First-principles data

[PET-OMat-S (machine-learned potential)] Ti5VNiPd (Pmm2), +4.5% biaxial strain in the (100) plane: energy relative to the unstrained cell = 38.55 meV/atom, mean in-plane stress, positive in tension = 8.577 GPa
[r2SCAN+D3(BJ)-ATM+SOC] Cu3Pt (Cmmm, #65), with the lattice vectors of PtPd3: density of states within about 0.2 eV of the Fermi level = 0.430 states/eV per atom, mean Fermi velocity = 5.697 10⁵ m/s
[GGA-PBEsol] RuCs2O2Cl4 (I4/mmm, #139) (remark: without LO-TO splitting): highest zone-center phonon frequency = 894 cm⁻¹
[GGA-PBEsol] layered LiCoO2 (R-3m), +1.2% uniaxial strain along [1-100]: volume = 7.9 Å³ per atom [experiment: unstrained LiCoO2 (R-3m): volume = 8.04 Å³/atom (298 K, diffraction)]